Simulation summary

* beta-cristobalite SiO2 (space group I-42d): BEEF-vdW computed minimum vertical band gap 5.748 eV [measured: SiO2 (P42/mnm): optical gap 8.75 eV (single crystal, 290 K, optical absorption threshold)]
* CaS2 (space group Immm): B3PW91 computed minimum vertical band gap 3.232 eV
* CdF2 (space group P3m1): HSE06+D3(BJ) computed minimum vertical band gap 4.953 eV [measured: CdF2 (Fm-3m): smallest direct gap 8.4 eV]
* MgHg3SeTe3 (space group R3m), +1.6% (0001) biaxial strain, out-of-plane dimension fixed: HISS computed minimum vertical band gap 0.475 eV, energy relative to the unstrained structure 5.410 meV per atom, mean in-plane stress (negative in compression) 1.593 GPa